## C54 RuAl2, -1.5% uniaxial strain along [010]
evGW0@r²SCAN results
computed energy band gap: 1.06 eV
lab value: unstrained RuAl2 (Fddd): band gap = 0.3 eV (polycrystal, 95% dense, Arrhenius fit of resistivity above 500 K)

## BaInGe (P3m1)
PBEsol results
bulk resistivity at room temperature: 88.5 μΩ-cm

## Fr2KYI6 (Fm-3m)
r²SCAN results
remark: without LO-TO splitting
highest optical phonon frequency at Γ: 166 cm^-1

## Mg2CdZn3S6 (P3m1)
LDA results
average volume per atom: 16.5 Å^3/atom

## AgCuSc2Se4 (I-42m), -0.75% uniaxial strain along [001]
PBEsol results
energy relative to the unstrained structure: 0.090 meV per atom
axial stress under uniaxial loading (tensile positive): -0.152 GPa

## CdTlGaSe2Te2 (C2), on the lattice of CdInGaSe2Te2
r²SCAN results
remark: without LO-TO splitting
highest optical phonon frequency at Γ: 241 cm^-1

## HfPtCu2 (P4/mmm)
LDA results
average volume per atom: 14.3 Å^3/atom

## Hf2GeSb3 (P-4m2)
PBEsol results
lowest q = 0 optical phonon frequency ν_opt (minus sign if imaginary): 63.81 cm^-1
300 K lattice-scattering resistivity in the basal plane: 24.42 μΩ-cm
c-axis electron-phonon resistivity at 300 K: 92.65 μΩ-cm
dimensionless electron–phonon coupling λel-ph: 0.377
electronic mean free path at T = 300 K: 8.022 nm